Calculated properties

Task: estimate the revPBE+D3(BJ) result for MgPbO2 [P4mm] (remark: doubtful).
Answer: hole effective mass (harmonic mean over directions) 1.024 m_0

Measurements on unstrained NbN (P63/mmc) find a volume of 10.55 Å³/atom (diffraction).
Task: estimate the DFT (PBEsol) result for δ′-NbN [P63/mmc] (-3% biaxial strain in the (11-20) plane).
Answer: volume 10.0 A^3/atom

Task: estimate the PET-OMat-S (machine-learned potential) result for CrZrN<sub>2</sub> [P4/mmm, No. 123] (biaxial ε<sub>∥</sub> = +1.5%, (001) plane).
Answer: volume 11.2 A^3/atom

Task: estimate the DFT (PBEsol) result for Bi<sub>4</sub>Au<sub>2</sub>YLa [P4mm, No. 99] (uniaxial [100] strain of -2%).
Answer: volume 26.0 A^3/atom

Task: estimate the EAM (force field) result for PdAu7 [Cmmm].
Answer: Voigt–Reuss–Hill shear modulus 30.36 GPa and VRH Young's modulus 85.98 GPa

Q: What does PBE+D3 give for SnGe<sub>3</sub>Si<sub>2</sub>N<sub>8</sub> [Pm, No. 6] (sheared by +4.5% between the [001] and [010] axes)?
A: The calculated energy gap is 1.98 eV.

Q: What does PBE+D3(BJ) give for zinc tin nitride (ZnSnN<sub>2</sub>) [P-6m2, No. 187]?
A: The calculated density is 5.962 g/cm3, the average distance from each atom to its closest neighbor is 1.990 Å, the a is 3.447 Å, the unit-cell edge length c is 5.741 Å and the average distance from the Sn site to its 3 nearest neighbors is 1.990 Å.

Experiment gives unstrained In0.5Ga0.5P (alloy, F-43m) a highest zone-centre phonon of 372 cm⁻¹ (infrared transmission).
Task: estimate the DFT (PBEsol) result for CuPt-ordered In<sub>0.5</sub>Ga<sub>0.5</sub>P [R3m, No. 160] (biaxial ε<sub>∥</sub> = +3%, (0001) plane) (remark: without LO-TO splitting).
Answer: ω<sub>max</sub>(Γ) 343 cm^-1

Task: estimate the HSE06 hybrid DFT result for ordered Sc<sub>0.5</sub>Ga<sub>0.5</sub>N [Pna2<sub>1</sub>, No. 33].
Answer: calculated smallest valence-to-conduction band gap at the same k-point 4.471 eV

Task: estimate the HSE06@PBE result for aluminium antimonate (AlSbO<sub>4</sub>) [P3<sub>1</sub>21, No. 152] (biaxial ε<sub>∥</sub> = -1.5%, (0001) plane).
Answer: calculated energy gap 4.44 eV

Task: estimate the PBE+D3(BJ) result for CuSbCl<sub>4</sub> [P2/m, No. 10] (remark: without LO-TO splitting).
Answer: ω<sub>max</sub>(Γ) 250 cm^-1

Q: What does rVV10 give for a sheet of GeSb2S2Te2 (-0.8% biaxial strain in its plane) (remark: doubtful)?
A: The effective mass of electrons is 0.29 m_0.

Task: estimate the GW (G0W0 from PBE) result for AlScYN<sub>3</sub> [P3m1, No. 156].
Answer: calculated energy gap 1.01 eV

Task: estimate the r2SCAN+rVV10 result for WMo3S4Se4 [P3m1] (+2% biaxial strain in the (0001) plane) (remark: doubtful: the gap is so narrow that the bands may be inverted).
Answer: effective mass of electrons 0.55 m_0

Task: estimate the DFT (PBEsol) result for InHg<sub>2</sub>AgY<sub>4</sub> [R-3m, No. 166] (remark: without LO-TO splitting).
Answer: ω<sub>max</sub>(Γ) 145 cm^-1

In the lab, unstrained CuGaSe2 (I-42d) shows a volume of 21.76 Å³/atom (293 K, diffraction).
Task: estimate the DFT (PBE) result for chalcopyrite CGSe [I-42d, No. 122] (biaxial ε<sub>∥</sub> = +1%, (001) plane).
Answer: volume 23.0 A^3/atom

Q: What does HSE06 hybrid DFT give for NiHfGe [F-43m, No. 216] (biaxial ε<sub>∥</sub> = +1%, (001) plane)?
A: The calculated energy gap is 0.62 eV.

Task: estimate the CHGNet 0.3.0 (machine-learned potential) result for NbMoC2 [Pmm2].
Answer: volume 11.1 A^3/atom

Q: What does DFT (PBEsol) give for Sc2LuAlO6 [P-6m2] (+3% uniaxial strain along [0001])?
A: The average lateral strain is -0.692 %.

Measurements on Sn3N4 (Fd-3m) find a density of 7.42 g/cm³ (γ, spinel) and a = 9.037 Å (γ, spinel).
Q: What does DFT (PBEsol) give for spinel tritin tetranitride?
A: The calculated density is 7.407 g/cm3, the average distance from each atom to its closest neighbor is 2.122 Å, the a is 9.042 Å and the average Sn-site bond length (first coordination sphere) is 2.161 Å.

Q: What does PBE+U give for Tl2Mn3O7 [P-1]?
A: The net magnetization is 0.75 μB per atom.

Task: estimate the TASK result for RuFeTe4 [P2/m].
Answer: hole effective mass (harmonic mean over directions) 0.402 m_0

Task: estimate the DFT (PBE) result for Co<sub>17</sub>Lu<sub>2</sub>B<sub>3</sub> [R-3m, No. 166].
Answer: formation energy per atom -0.09 eV atom⁻¹

Q: What does PBE+D3(BJ) give for aurous bromide (AuBr) [P4<sub>2</sub>/ncm, No. 138] (biaxially strained by +2.4% in the (001) plane, cell otherwise fixed)?
A: The ε<sub>s</sub> is 6.4.